Computed values

Crystal  Space group  System  Method  Remark  Result  lab value
MnAu7  Fm-3m  double counting: fixed, bands: r2scan, kelvin: 600  r2SCAN+DMFT at 600 K with a fixed double counting  sensitive to the assumed scattering  DMFT power factor in the paramagnetic state at 600 K 46.1 μW/(cm K²)  -
V13O16  Fmm2  -  SCAN  the magnetic order is undecided  site magnetic moment (max.) 1.93 μ_B; saturation magnetic polarisation J_s 0.24 T; magnitude of the spin polarization at the Fermi level 9 %  -
SnTe  P213  -  HSEsol  -  ΔH_f -0.24 eV/atom  SnTe (cubic, Fm-3m): formation enthalpy = -61.1 kJ/mol
Li3P  Fm-3m  -  r2SCAN+rVV10  -  bulk modulus B_0 47 GPa  Li3P (hexagonal Na3As-type, P63/mmc): bulk modulus = 30 GPa (powder, 300 K, XRD pressure-volume data)